At the hybrid DFT (HSE06) level, the magnesium gallium nitride Mg₃GaN₃ in R3m shows a calculated band gap of 2.4 eV. At the hybrid DFT (HSE06) level, AuNa₂SbTe₄ in I4̄2m shows a calculated band gap of 0.0 eV. At the hybrid DFT (HSE06) level, Rb₂SbCl₅ in I4mm shows a calculated band gap of 4.1 eV. According to optB86b-vdW, Sn₂OS in P4/nmm has a calculated band gap of 1.0 eV. According to DFT (r2SCAN), the strontium calcium tin sulfide Sr₂Ca₂SnS₅ in C2/m has a calculated band gap of 1.9 eV. According to DD-r²SCANH with spin-orbit coupling, the rubidium bismuth oxide RbBiO₂ in C2/c has a calculated band gap of 4.2 eV. According to r²SCAN+rVV10, NaW3Se9 in P1 has a calculated band gap of 0.0 eV. According to r²SCAN+rVV10, RbGeCl3 in P-3m1 has a calculated band gap of 4.2 eV. As measured, RbGeCl3 (P21/m) has an optical gap of 3.9 eV (powder, UV-visible absorption edge). According to hybrid DFT (HSE06), the potassium protactinium fluoride KPaF₆ in R3̄ has a calculated band gap of 6.7 eV. According to DD-r²SCANH with spin-orbit coupling, PbCl2-type BaI₂ has a calculated band gap of 4.8 eV. According to r²SCAN+rVV10, BiO₄I in P2₁/c has a calculated band gap of 2.9 eV. Experimentally, BiO4I (Pca21) has an optical gap of 3.17 eV (powder, indirect, hydrothermal 72 h, 52 nm crystallites, diffuse reflectance Tauc plot). At the DFT (PBE) level, the Mo-Be compound Mo₃Be in Pm3̄n shows a calculated band gap of 0.0 eV. At the hybrid DFT (HSE06) level, the magnesium tin oxide Mg₂SnO₄ in Cmmm shows a calculated band gap of 4.8 eV. According to r²SCAN+D4, LiICl₄ in P4/n has a calculated band gap of 2.7 eV. At the DFT (r2SCAN) level, Cs2NaS in P4/nmm shows a calculated band gap of 0.0 eV. According to GW (G0W0 from r²SCAN), C₃HSe in Cmcm (start: r²SCAN) has a calculated band gap of 2.9 eV. At the hybrid DFT (HSE06) level, the lithium barium antimonide LiBaSb in P6₃/mmc shows a calculated band gap of 1.3 eV. According to DFT (r2SCAN), Th₂CuAsN₂ in P6₃/mmc has a calculated band gap of 0.2 eV. At the hybrid DFT (HSE06) level, Tl2Se3 in C2/c shows a calculated band gap of 1.1 eV. At the hybrid DFT (HSE06) level, NaTaB₂O₆ in R3̄ shows a calculated band gap of 5.7 eV. At the DFT (r2SCAN) level, the Tm-Au compound TmAu₃ in Pmmn (remark: 4f levels left out) shows a calculated band gap of 0.0 eV. According to DFT (r2SCAN), Al₄Ca₄Si₄H₃ in P3m1 has a calculated band gap of 0.0 eV. At the DFT (r2SCAN) level, the magnesium gallium chloride MgGaCl₃ in Pnma shows a calculated band gap of 3.2 eV. At the DD-r²SCANH with spin-orbit coupling level, the sodium tantalum oxide NaTaO₃ in R3m shows a calculated band gap of 4.6 eV. As measured, NaTaO3 (orthorhombic perovskite, Pnma) has a band gap of 4.0 eV.